Calculated properties

- Mo4S4SeTe3 [P3m1], neutral Te vacancy (site 1 of 3), 36-atom cell, from the pure elements: LDA (remark: doubtful: it includes the strain energy of another functional's geometry) formation energy E_f 1.99 eV
- hafnium zirconium titanium nitride (HfZrTi₄N₆) [C2/m], (100) face, 13.8 Å thick: PBEsol surface energy 2.99 J/m2
- In₂SeS [P3m1], 2D sheet, 1-layer slab: PBE+D3(BJ) cleavage energy E_cl 0.30 J/m2
- aluminum arsenide (AlAs) [C2/m]: PET-OMAD-S (machine-learned potential) average volume per atom 23.8 Å³/atom [lab value: AlAs (F-43m): volume = 22.67 Å³/atom (diffraction)]
- indium aluminum phosphide (In₅AlP₆) [Pmm2]: PET-OMat-S (machine-learned potential) formation energy -0.29 eV per atom
- lithium tantalum niobium oxide (Li₂TaNbO₆) [R3̄]: revPBE electron effective mass 0.62 mₑ
- WMoS₃Te [P3m1], substitutional Sb impurity at the Te site (SbTe), sublattice concentration 1/4: PBE (remark: doubtful: it includes the strain energy of another functional's geometry) substitutional energy 0.88 eV
- RuFe2Ni [P4/mmm], (110) surface, 8.4 Å film: PBE net magnetization 1.72 Bohr magnetons per atom
- tantalum niobium telluride (TaNbTe₄) [P6̄m2], neutral Ta vacancy (VTa), 24-atom simulation cell: PBE+D3(BJ) average displacement of first-nearest-neighbor atoms away from the defect site 0.006 angstrom, maximum atomic displacement in the host lattice 0.131 angstrom
- Sb₄S₃SeTe₂, substitutional Sn impurity at the Sb site (SnSb) (site 3 of 4) in a sheet, sublattice concentration 1/16: PBEsol lattice parameter a 4.015 angstrom, cell parameter along the b axis 6.947 angstrom, thickness excluding van der Waals radii 6.968 angstrom, doped-site bond distance d_avg, averaged over the 6 nearest neighbours 2.888 angstrom, per-atom area change ΔA/A_0 -0.116 %
- MgCuSn [F-43m]: LAK (remark: doubtful) near-Fermi-level density of states (DOS, window half-width ≈ 0.4 eV) 0.339 states/eV per atom
- Ni2AgSn [Fm-3m], Cu substituting for Ni, 1 in 16: PBE lattice parameter a 6.202 angstrom, doped-site bond distance d_avg, averaged over the 8 nearest neighbours 2.705 angstrom, relative change in volume per atom 0.466 %
- Cd-In compound CdIn₂ [C2/m], (001) face, 7.6 Å thick: PET-OMAD-S (machine-learned potential) (remark: doubtful) surface energy 0.36 J/m2
- V2MnCoSb2 [R3m], (11-20) surface, 8.3 Å film: PBE (remark: doubtful: the gap is so narrow that the bands may be crossed or inverted) calculated band gap E_g 0.03 eV
- Sn₂Si₄C₅Ge [P3m1], substitutional Bi impurity at the Si site (BiSi) (site 4 of 4), 6.25% Bi substitution: r2SCAN lattice parameter a 3.392 angstrom, unit-cell edge length c 17.04 angstrom, doped-site bond distance d_avg, averaged over the 3 nearest neighbours 2.353 angstrom, relative change in volume per atom 3.004 %
- chromium nitride (CrN) [I4/mmm], substitutional S impurity at the N site (SN), sublattice concentration 1/16: MACE-MPA-0 (machine-learned potential) substitutional energy 0.93 eV